First-principles data

With HSE, we obtain for Ge2BSb (I-42d) a calculated band gap of 0.25 eV.

With HSE, we obtain for HoAgTe$_2$ (P-42$_1$m, tetragonal) (remark: 4f levels left out) a calculated band gap of 1.41 eV.

Calculations on Cs$_2$GeTe$_3$ (Cmc2$_1$, orthorhombic) with HSE yield a calculated band gap of 1.92 eV.

Calculations on lanthanum copper oxytelluride (P4/nmm, tetragonal) with HSE yield a calculated band gap of 2.29 eV. In experiments on it, the band gap is 2.31 eV (298 K, bulk sample).

With HSE, we obtain for KMg$_4$(PO$_4$)$_3$ (Pnnm, orthorhombic) a calculated band gap of 7.00 eV.

Calculations on CaCuF$_4$ (I4/mcm, tetragonal) with r²SCAN yield a calculated band gap of 2.34 eV.

With B3LYP, we obtain for Y$_8$V$_7$O$_{28}$(PO$_4$) (I-4, tetragonal) a calculated band gap of 4.73 eV.

With DD-RSH-CAM with spin-orbit coupling, we obtain for trilithium tantalate (P2/c, monoclinic) a calculated band gap of 7.90 eV. In experiments on Li3TaO4 (alloy, Fm-3m), the band gap is 4.65 eV.

With G0W0 with spin-orbit coupling, we obtain for defect chalcopyrite zinc gallium telluride (I-4, tetragonal) a calculated band gap of 1.81 eV. In the lab, it shows a band gap of 1.35 eV (defect chalcopyrite, 298 K, structure assignment uncertain).

Calculations on silver aluminum ditelluride (I-42d, tetragonal) with HSE yield a calculated band gap of 2.06 eV. In the lab, AgAlTe2 (I-42d) shows a band gap of 2.3 eV.

Calculations on Ag$_2$Al$_2$TeSe$_3$ (C2, monoclinic) with HSE yield a calculated band gap of 2.18 eV.

Calculations on InGaS$_3$ (Cmc2$_1$, orthorhombic) with DD-RSH-CAM with spin-orbit coupling yield a calculated band gap of 3.23 eV. Experiment gives InGaS3 (P61) a band gap of 2.73 eV (imaging spectroscopic ellipsometry).

With r²SCAN, we obtain for Zr$_7$As$_4$ (C2/m, monoclinic) a calculated band gap of 0.00 eV.

With HSE, we obtain for Zn$_3$InAlO$_6$ (R3m, rhombohedral) a calculated band gap of 3.10 eV.

Calculations on Cu$_3$AsSe$_3$S (Cm, monoclinic) with HSE yield a calculated band gap of 0.00 eV.

With an optimally tuned hybrid with spin-orbit coupling, we obtain for Tl$_2$HgSnSe$_4$ (I-42m, tetragonal) a calculated band gap of 1.25 eV. Experimentally, it has a band gap of 1.26 eV.